Computed values

CuHf$_3$S$_6$ (copper hafnium sulfide) [P31m, trigonal]
functional: PBEsol
bulk modulus B: 57 GPa

C15 CaNi2 [Fd-3m]
functional: r2SCAN
bulk modulus B: 101 GPa

RbSb (rubidium antimonide) [P2$_1$/c, monoclinic]
functional: r²SCAN+rVV10
bulk modulus B: 16 GPa

SnGe$_6$ (tin germanide) [R$\bar{3}$, rhombohedral]
functional: r²SCAN+rVV10
bulk modulus B: 67 GPa

C40 tantalum disilicide
functional: r2SCAN
bulk modulus B: 196 GPa
measured: bulk modulus = 192.5 GPa (295 K, resonant ultrasound spectroscopy)

Sc$_{13}$S$_{16}$ (scandium sulfide) [R$\bar{3}$m, rhombohedral]
functional: r2SCAN
bulk modulus B: 69 GPa

KTi6Ru6Al2Bi2 [P-4m2]
functional: r2SCAN
bulk modulus B: 80 GPa

TiWO$_5$ (titanium tungsten oxide) [P4/n, tetragonal]
functional: r2SCAN
bulk modulus B: 33 GPa

Ge$_2$PtSe$_6$ [C2/m, monoclinic]
functional: r²SCAN+D4
bulk modulus B: 37 GPa

MgRhSi (magnesium rhodium silicide) [Pnma, orthorhombic]
functional: r2SCAN
bulk modulus B: 138 GPa

thortveitite-type calcium pyroarsenate
functional: r2SCAN
bulk modulus B: 88 GPa

NiTiF$_8$ (nickel titanium fluoride) [Pnma, orthorhombic]
functional: r²SCAN+rVV10
bulk modulus B: 45 GPa

SmYGe$_2$ (samarium yttrium germanide) [Pmn2$_1$, orthorhombic]
functional: r2SCAN
bulk modulus B: 84 GPa

Cs$_2$Cd$_2$O$_3$ (cesium cadmium oxide) [P2$_1$/m, monoclinic]
functional: r2SCAN
bulk modulus B: 41 GPa

ZnBe$_3$Te$_4$ (zinc beryllium telluride) [P3m1, trigonal]
functional: r²SCAN+rVV10
bulk modulus B: 58 GPa

Ca2AgN [Cmcm]
functional: PBEsol
bulk modulus B: 56 GPa